First-principles data

Crystal & Space group & System & Method & Remark & Result & experiment \\
\hline
rocksalt calcium sulphide & #225 & at 1 GPa & GW (G0W0@PBE) & - & calculated E$_g$^dir 4.978 eV & CaS (Fm-3m) at ambient pressure: smallest direct gap = 5.3 eV \\
cubic lithium zinc phosphide & #216 & - & PET-OMAD-S (machine-learned potential) & - & volume per atom 15 Å3/atom & volume = 16.08 Å³/atom (diffraction) \\
rhombohedral B$_2$PSb & #160 & +2% biaxial strain in the (0001) plane & HSE06@PBE & - & calculated E$_g$^dir 1.966 eV & - \\
rutile germanium oxide & #136 & -3.6% biaxial strain in the (001) plane & rigid-ion Morse (force field) & without LO-TO splitting & highest phonon wavenumber at q = 0 (without LO–TO splitting) 1061 1/cm & unstrained GeO2 (rutile-type, P42/mnm): highest zone-centre phonon = 873 cm⁻¹ (300 K, micro-Raman spectroscopy) \\
cubic Mo$_3$Ag & #221 & - & EAM (force field) & without LO-TO splitting & highest phonon wavenumber at q = 0 (without LO–TO splitting) 204 1/cm & - \\
trigonal InBP$_2$ & #156 & - & PBE & without LO-TO splitting & highest phonon wavenumber at q = 0 (without LO–TO splitting) 690 1/cm & - \\
half-Heusler LuNiSb & F-43m & - & PET-OMAD-S (machine-learned potential) & - & aggregate compressional wave velocity V$_P$ 4.260 km/s; transverse elastic wave velocity in the polycrystal 2.344 km/s; Debye temperature derived from elastic moduli 287.1 K & longitudinal speed of sound = 4.5 km/s (polycrystal, 295 K, ultrasonic pulse measurement), transverse speed of sound = 2.585 km/s (polycrystal, 295 K, ultrasonic pulse measurement) \\
rhombohedral ordered Zr$_{0.5}$Hf$_{0.5}$N & #166 & on the lattice of ZrTiN2 & vdW-DF2 & - & density of states N(E) averaged over approximately E$_F$ ± 0.2 eV 0.286 states/eV per atom; mean Fermi velocity ⟨v$_F$⟩ 9.445 10⁵ m/s & - \\
rhombohedral RbO$_3$Cl & #160 & - & revPBE+D3(BJ) & - & E$_{form}$ -0.8 eV per atom & formation enthalpy = -392.4 kJ/mol (298 K) \\
wurtzite cuprous chloride & - & - & TPSS & - & orientationally averaged effective hole mass (harmonic average) 1.032 m0 & CuCl (F-43m): hole mass = 2.01 m_e (from emission band temperature shift, exciton-electron collision emission) \\
NaNCO & R3m & - & PBEsol & - & c$_{33}$ 94.21 GPa; c$_{44}$ 0.49 GPa; Poisson's ratio (Voigt–Reuss–Hill average) 0.406 & - \\
tetragonal Zr$_2$NbCN$_2$ & #107 & - & SevenNet-l3i5 (machine-learned potential) & - & c$_{44}$ 96.86 GPa; Poisson's ratio (Voigt–Reuss–Hill average) 0.292; aggregate compressional wave velocity V$_P$ 7.639 km/s; transverse elastic wave velocity in the polycrystal 4.138 km/s; Debye temperature derived from elastic moduli 598.2 K & - \\
MgZn2O3 & I-4m2 & +2% biaxial strain in the (100) plane & PET-MAD-S 1.6 (machine-learned potential) & - & strain energy 6.681 meV/atom; average in-plane stress (tensile positive) 4.586 GPa & - \\
tetragonal ZrSiO & #129 & - & PET-OMAD-S (machine-learned potential) & - & c$_{44}$ 95.59 GPa; Poisson's ratio (Voigt–Reuss–Hill average) 0.241; aggregate compressional wave velocity V$_P$ 7.487 km/s; transverse elastic wave velocity in the polycrystal 4.373 km/s; Debye temperature derived from elastic moduli 614.2 K & - \\
rhombohedral barium nitride hydride & #166 & +1% biaxial strain in the (0001) plane & PBEsol & - & strain along the (0001) plane normal -0.747 % & - \\
rhombohedral NaYSe$_2$ & #166 & -2.4% biaxial strain in the (0001) plane, other dimensions held & PBEsol & - & nearest-neighbor distance averaged over all atoms 2.846 angstrom; shortest Se–neighbor distance in the first coordination shell 2.815 angstrom; longest center-to-vertex distance in the Se coordination polyhedron 2.940 angstrom & - \\
cubic cadmium telluride & - & - & GW (G0W0@PBE) & - & calculated E$_g$^dir 1.389 eV & band gap = 1.5 eV (sphalerite, at Γ) \\
rutile SnO2 & P42/mnm & - & PBEsol+D3(BJ) & - & volume per atom 12 Å3/atom & volume = 11.91 Å³/atom (diffraction) \\
Ru2Ir & P-3m1 & - & r²SCAN & - & volume per atom 14 Å3/atom & - \\
orthorhombic ordered Ge$_{0.25}$Si$_{0.75}$ & #42 & +1% uniaxial strain along [100] & PET-OMat-S (machine-learned potential) & - & strain energy 1.030 meV/atom; uniaxial tensile stress (negative in compression) 1.465 GPa & - \\
trigonal ordered Mg$_{0.5}$Hg$_{0.5}$Se & #156 & - & PBEsol & - & volume per atom 28 Å3/atom & - \\
rocksalt magnesium sulphide & - & at 5 GPa & PET-MAD-S 1.6 (machine-learned potential) & - & volume per atom 17 Å3/atom & MgS (Fm-3m) at ambient pressure: volume = 17.61 Å³/atom (diffraction) \\
tetragonal Al$_2$TaRu$_3$ & #123 & - & PET-OMat-S (machine-learned potential) & without LO-TO splitting & highest phonon wavenumber at q = 0 (without LO–TO splitting) 372 1/cm & - \\
cubic aluminum arsenide & - & - & PET-OMAD-S (machine-learned potential) & - & directionally averaged lattice thermal conductivity κ$_L$ at 300 K 64.72 W/(m·K); orientation-averaged phonon thermal conductivity at 300 K for isotopically pure material 64.72 W/(m·K) & thermal conductivity = 91 W/(m K) (zincblende, 298 K) \\